DFT results

Experiment gives unstrained CoFe (Pm-3m) a volume of 11.66 Å³/atom (diffraction). Calculations on CoFe (space group Cmmm) (-3% biaxial strain in the (001) plane) with PBEsol yield a mean atomic volume of 10.6 Å3/atom. With WC, we obtain for RbNaO (space group P4/nmm, #129) a mean atomic volume of 22.2 Å3/atom. In experiments on NiFe (P4/mmm), the volume is 11.49 Å³/atom (diffraction). With WC, we obtain for NiFe (space group P$\bar{6}$m2, #187) a mean atomic volume of 10.8 Å3/atom. With MACE-MPA-0 (machine-learned potential), we obtain for MnFeCo3Ni3 (space group R-3m) (+1.5% biaxial strain in the (0001) plane) a mean atomic volume of 11.5 Å3/atom. Experimentally, InP (F-43m) has a volume of 25.41 Å³/atom (diffraction). Calculations on InP (indium(III) phosphide) with PBEsol yield a mean atomic volume of 25.3 Å3/atom. With PET-OMAD-S (machine-learned potential), we obtain for ordered Sn$_{0.2}$Si$_{0.8}$C (space group Imm2, #44) ((001) in-plane biaxial strain of -1.5%) a mean atomic volume of 11.1 Å3/atom. With PET-OMat-S (machine-learned potential), we obtain for HfTaFe$_{4}$ (space group P6$_{3}$mc, #186) ((0001) in-plane biaxial strain of +1.5%) a mean atomic volume of 13.8 Å3/atom. Calculations on ZrSn$_{3}$S$_{6}$Te$_{2}$ (space group Cm, #8) ((001) in-plane biaxial strain of +3.6%) with PET-OMAD-S (machine-learned potential) yield a mean atomic volume of 26.9 Å3/atom. With MACE-MPA-0 (machine-learned potential), we obtain for YHfRu$_{2}$ (space group P4/mmm, #123) ((001) in-plane biaxial strain of -3.6%) a mean atomic volume of 17.7 Å3/atom. With PBEsol, we obtain for FeNiB (space group Fmmm, #69) (under uniaxial strain of +3% in the [001] direction) a mean atomic volume of 8.6 Å3/atom. Calculations on ordered W$_{0.5}$Mo$_{0.5}$N (space group P3m1, #156) ((10$\bar{1}$0) in-plane biaxial strain of +2%) with rVV10 yield a mean atomic volume of 12.3 Å3/atom. Calculations on InAlO3 (space group R3m) (-1.5% biaxial strain in the (10-10) plane) with MACE-MPA-0 (machine-learned potential) yield a mean atomic volume of 11.1 Å3/atom.